Formula	Symmetry	System	Functional	Remark	Result	measured
L10 iron platinum	-	Au_Pt defect, doped with 12.5% gold and biaxially strained by +1.6% in the (001) plane	GGA-PBE	-	lattice parameter a 2.767 Å; unit cell dimension c 3.733 Å; average distance from the dopant site to its 12 nearest neighbors 2.748 Å; ΔV/V (per-atom volumes) 0.667 %	-
NiCuAl2	P4/mmm	Ga substituting for Al, 25% Ga	GGA-PBE	-	lattice parameter a 2.930 Å; unit cell dimension c 5.950 Å; average distance from the dopant site to its 14 nearest neighbors 2.728 Å; ΔV/V (per-atom volumes) 0.676 %	-
WMoN2	Pmc2_1	-	r²SCAN	-	lattice parameter a 2.851 Å; lattice constant b 5.017 Å; unit cell dimension c 5.658 Å	-
CrMn3Te4	P-3m1	-	GGA-PBEsol	not the ground state	lattice parameter a 4.095 Å; unit cell dimension c 11.44 Å; ρ 7.269 g cm⁻³; average nearest-neighbor distance ⟨d_NN⟩ 2.754 Å; smallest interatomic separation 2.748 Å	-
Sn5S4Se6	P-3m1	P substituting for S (site 2 of 2), 25% P	PBE+D3(BJ)	-	lattice parameter a 3.831 Å; unit cell dimension c 28.30 Å; average distance from the dopant site to its 3 nearest neighbors 2.540 Å; ΔV/V (per-atom volumes) -1.213 %	-
H4MnO2Cl2	C2/m	-	r²SCAN	not the ground state	lattice parameter a 7.343 Å; lattice constant b 8.654 Å; unit cell dimension c 3.684 Å; ρ 2.324 g cm⁻³; average nearest-neighbor distance ⟨d_NN⟩ 1.378 Å; conventional-cell β 98.85 deg	a = 7.406, b = 8.803, c = 3.688 Å (298 K, X-ray powder diffraction, on the paper's own axes), density = 2.272 g/cm³ (pycnometry)
Ca2Ni6P5	I4/mmm	-	GGA-PBEsol	-	lattice parameter a 3.825 Å; unit cell dimension c 23.59 Å	-
W2MoSi6	C222	Ga substituting for Si (next to 3 Mo, 5 Si and 2 W), 1 in 24	GGA-PBEsol	-	lattice parameter a 4.599 Å; lattice constant b 7.972 Å; unit cell dimension c 6.577 Å; average distance from the dopant site to its 10 nearest neighbors 2.641 Å; ΔV/V (per-atom volumes) 0.502 %	-
BaNa2S2	P-3m1	-	GGA-PBEsol	-	lattice parameter a 4.546 Å; unit cell dimension c 7.395 Å	-
CaF2-type cobalt disilicide	-	-	GGA-PBE	-	lattice parameter a 5.359 Å	a = 5.376 Å (fluorite type)
In4Ga2P3Sb3	Pmm2	Cd_In defect (site 2 of 4), 25% Cd doping	GGA-PBEsol	-	lattice parameter a 4.094 Å; lattice constant b 4.231 Å; unit cell dimension c 18.96 Å; average distance from the dopant site to its 4 nearest neighbors 2.776 Å; ΔV/V (per-atom volumes) -1.630 %	-
YScInN3	I4mm	-	r²SCAN	-	lattice parameter a 3.328 Å; unit cell dimension c 14.06 Å	-